## BaSrHf2O6 (Fm-3m), +3% biaxial strain in the (001) plane
PET-OMAD-S (machine-learned potential) results
average volume per atom: 14.7 Å³ per atom

## trigonal Al2Co (P-3m1, No. 164), at 2 GPa
DFT-PBEsol results
calculated energy band gap: 0.00 eV

## rhombohedral AlInO3 (R32, No. 155), +0.8% (11-20) biaxial strain
HSE06@PBE results
calculated energy band gap: 4.09 eV

## tetragonal Hf2O9Sr3Zr (P4/mmm, No. 123), -1.5% (001) biaxial strain
PET-MAD-S 1.6 (machine-learned potential) results
average volume per atom: 13.7 Å³ per atom

## famatinite-type AlAs4Ga3, +0.5% (100) biaxial strain
DFT-PBEsol results
average volume per atom: 23.1 Å³ per atom

## tetragonal NSSn2 (P4/mmm, No. 123)
DFT-PBEsol results
remark: doubtful
avg. Fermi velocity v_F: 4.817 10⁵ m/s

## orthorhombic Ag2MgSiTe4 (Ama2, No. 40)
DFT-PBEsol results
remark: doubtful
density of electronic states g(E) within roughly 0.4 eV on either side of the Fermi level: 0.318 states/eV per atom

## trigonal Mg4SeTe3 (P3m1, No. 156)
DFT (LDA) results
min. optical phonon freq. at Γ (imag. as negative): 29.63 cm-1
orientationally averaged electronic relative permittivity ε_r,∞: 5.477

## orthorhombic CoHSe2 (Cmcm, No. 63), at 10 GPa
rSCAN results
density of electronic states g(E) within roughly 0.2 eV on either side of the Fermi level: 0.336 states/eV per atom

## hexagonal FIn2Sb (P-6m2, No. 187)
rev-vdW-DF2 results
average volume per atom: 25.1 Å³ per atom

## rhombohedral InO6Ti3 (R3, No. 146)
DFT-PBEsol results
magnetization M: 0.27 μ_B/atom

## AlBNP (P-6m2), at 1 GPa
PET-MAD-S 1.6+D3(BJ) (machine-learned potential) results
average volume per atom: 14.9 Å³ per atom

## rhombohedral GeSn (R-3m, No. 166), -4.5% (11-20) biaxial strain
MS2 results
density of electronic states g(E) within roughly 0.2 eV on either side of the Fermi level: 0.181 states/eV per atom
avg. Fermi velocity v_F: 4.794 10⁵ m/s

## cubic Fe (Fm-3m, No. 225)
DFT-r2SCAN results
remark: doubtful
average volume per atom: 12.1 Å³ per atom
measured: volume = 11.58 Å³/atom (diffraction)

## monoclinic NiPt2Si4Ti (Pm, No. 6)
DFT-PBE results
min. Pt–1NN distance: 2.427 angstrom
longest Pt–X distance (X = first-shell neighbor): 2.970 angstrom

## cubic Br3Y (Pm-3m, No. 221)
DFT-PBEsol results
calculated smallest valence-to-conduction band gap at the same k-point: 3.544 eV

## trigonal CoNiSi6Ti (P3m1, No. 156)
DFT-PBEsol results
cell length a: 3.661 angstrom
unit-cell edge length c: 10.74 angstrom
mass density: 4.447 g/cc
average nearest-neighbor distance ⟨d_NN⟩: 2.315 angstrom
min. Ti–1NN distance: 2.585 angstrom
longest Ti–X distance (X = first-shell neighbor): 2.833 angstrom

## monoclinic GeO2S2Si (C2, No. 5), under +0.75% shear between [010] and [100]
DFT-PBEsol results
remark: doubtful
electron effective mass m*: 0.93 m_0

## spinel FeNi2S4, (110) biaxial strain, ε_∥ = -1.5%, ε_⊥ = 0
DFT-PBEsol results
average nearest-neighbor distance ⟨d_NN⟩: 2.113 angstrom
min. S–1NN distance: 2.063 angstrom
longest S–X distance (X = first-shell neighbor): 2.244 angstrom

## Ga2In4SSe5, 2D form
DFT-PBE results
remark: doubtful
ionisation energy: 5.98 eV

## hexagonal F3LiNb (P6_3/mmc, No. 194)
LAK results
calculated energy band gap: 0.00 eV

## AgBiCl4, 2D form
RPBE+D3 results
conduction band minimum below the vacuum level: 4.57 eV

## FeCoPdNi (Pmmm), +3% biaxial strain in the (100) plane, other dimensions held
DFT-PBE results
remark: doubtful
avg. Fermi velocity v_F: 3.585 10⁵ m/s

## orthorhombic HfO6Pb2Zr (Pmm2, No. 25)
DFT-PBE results
electron effective mass m*: 0.33 m_0

## rhombohedral AlGa6Sb7 (R3m, No. 160), under uniaxial strain of +2.4% in the [0001] direction
DFT-PBE results
cell length a: 4.381 angstrom
unit-cell edge length c: 77.11 angstrom
mass density: 5.044 g/cc
average nearest-neighbor distance ⟨d_NN⟩: 2.698 angstrom
min. Sb–1NN distance: 2.697 angstrom
longest Sb–X distance (X = first-shell neighbor): 2.739 angstrom

## SnPb2Ge3 (I-4m2)
DFT-r2SCAN results
average volume per atom: 31.0 Å³ per atom

## CsGeClI2 (Pmmm)
PET-OMAD-S (machine-learned potential) results
min. optical phonon freq. at Γ (imag. as negative): -150.1 cm-1

## CNb2S2, 2D form
DFT-r2SCAN results
calculated energy band gap: 0.00 eV

## rhombohedral In3O6Y (R3, No. 146)
DFT (LDA) results
mass density: 6.851 g/cc
average nearest-neighbor distance ⟨d_NN⟩: 2.125 angstrom
cell length a: 5.525 angstrom
unit-cell edge length c: 14.56 angstrom
⟨d⟩ from the Y site to its 6 NNs: 2.255 angstrom

## cubic CaTiO3 (Pm-3m)
LAK results
average volume per atom: 11.7 Å³ per atom
measured: CaTiO3 (Pnma): volume = 11.18 Å³/atom (diffraction)

## rhombohedral Ga2InO6Sc (R3, No. 146), -2% (0001) biaxial strain
PET-OMat-S (machine-learned potential) results
energy relative to the unstrained structure: 10.56 meV/atom
⟨σ_∥⟩ (tension positive): -7.641 GPa

## monoclinic AlAs4GaIn2 (Pm, No. 6)
PBE+D3 results
remark: doubtful: it includes the strain energy of another functional's geometry
ΔH_f: -0.38 eV/atom